In experiments on LuLaO3 (Pnma), the optical gap is 5.6 eV (at an unstated temperature, on a single crystal). Within r2SCAN, LuLaO3 (space group P3m1) (+1.6% uniaxial strain along [0001]) is found to have a calculated lowest direct band-gap energy E_dir of 4.888 eV.
As measured, TaBiO4 (P-1) has a band gap of 3.06 eV (powder, UV-vis diffuse reflectance). Within HSE06@PBE, TaBiO4 (space group Cmc21) is found to have a calculated lowest direct band-gap energy E_dir of 4.675 eV.
Within HSE06@PBE, SnSi2O6 (space group C222) (-1.6% biaxial strain in the (001) plane) is found to have a calculated lowest direct band-gap energy E_dir of 5.103 eV.
Within PBE, HfGeO4 (space group P-421m) is found to have a calculated lowest direct band-gap energy E_dir of 2.286 eV.